Benchmark for C8H14Cl2Cu2N4S2 (P21/c)

### Volume
| source | value | notes |
|---|---|---|
| r²SCAN+rVV10 | 11.22 Å³/atom | calculated |
| expt. | 11.77 Å³/atom | 296 K, diffraction |